How well do first-principles methods describe rhombohedral TiF3?

Cohesive energy. Calculations give 5.56 eV/atom with r2SCAN+rVV10 and 5.48 eV/atom with r2SCAN meta-GGA. Measurements give 5.36 eV per atom (heats of formation).

Lattice constant c. Calculations give 13.53 Å with r2SCAN meta-GGA, 13.57 Å with vdW-DF-cx, 13.85 Å with r2SCAN+D4, 13.68 Å with rVV10, 13.81 Å with LAK, 13.67 Å with HSE06 hybrid DFT, 13.53 Å with HSEsol, 13.95 Å with r2SCAN+D3, 13.99 Å with r2SCAN+rVV10, 13.82 Å with OFR2, 13.73 Å with r2SCAN0, 13.53 Å with SCAN, 13.79 Å with r2SCANh and 13.66 Å with PBE0. Experiment gives 13.642 Å (diffraction).

Density. Calculations give 3.09 g/cm³ with r2SCAN meta-GGA. Measurements give 3 g/cm³ (powder) and 2.98 g/cm³ (hexagonal, 298 K).

Volume. Calculations give 15.74 Å³/atom with revPBE, 14.27 Å³/atom with r2SCAN0, 15.02 Å³/atom with vdW-DF3-opt2, 15.35 Å³/atom with DFT (PBE), 14.82 Å³/atom with DFT (PBEsol), 15.84 Å³/atom with vdW-DF2, 15.12 Å³/atom with rev-vdW-DF2, 14.22 Å³/atom with DFT-LDA, 15.31 Å³/atom with HSE06 hybrid DFT, 14.1 Å³/atom with r2SCAN-L, 15.28 Å³/atom with PBE0, 14.25 Å³/atom with r2SCANh, 15.17 Å³/atom with PBE+D3 and 14.27 Å³/atom with r2SCAN meta-GGA. Experiment gives 14.53 Å³/atom (diffraction).

Formation energy. Calculations give -3.662 eV/atom with HSE06 hybrid DFT, -3.67 eV/atom with r2SCAN+rVV10, -3.678 eV/atom with PBE0, -3.65 eV/atom with r2SCAN meta-GGA, -3.765 eV/atom with r2SCANh, -3.462 eV/atom with vdW-DF3-opt2, -3.637 eV/atom with vdW-DF2, -3.661 eV/atom with HSEsol, -3.545 eV/atom with DFT-LDA, -3.349 eV/atom with DFT (PBEsol), -3.348 eV/atom with DFT (PBE), -3.659 eV/atom with SCAN, -3.468 eV/atom with rVV10 and -3.254 eV/atom with RPBE. Experiment gives -335.2 kcal/mol, or -3.634 eV/atom (formation enthalpy, 298 K), -1435 kJ/mol, or -3.718 eV/atom (formation enthalpy, 298 K) and -1435.5 kJ/mol, or -3.7195 eV/atom (formation enthalpy, 298.15 K).

Lattice constant a. Calculations give 5.437 Å with optB86b-vdW, 5.35 Å with r2SCAN meta-GGA, 5.569 Å with PBE0, 5.35 Å with r2SCANh, 5.539 Å with vdW-DF3-opt2, 5.52 Å with SCAN, 5.383 Å with optB88-vdW, 5.532 Å with vdW-DF-cx, 5.205 Å with HSE06+D3, 5.571 Å with HSE06 hybrid DFT, 5.367 Å with r2SCAN0, 5.315 Å with r2SCAN-L, 5.637 Å with vdW-DF2 and 5.242 Å with LAK. Experiment gives 5.434 Å (diffraction), 5.44 Å (VF3 type) and 5.426 Å (VF3 type).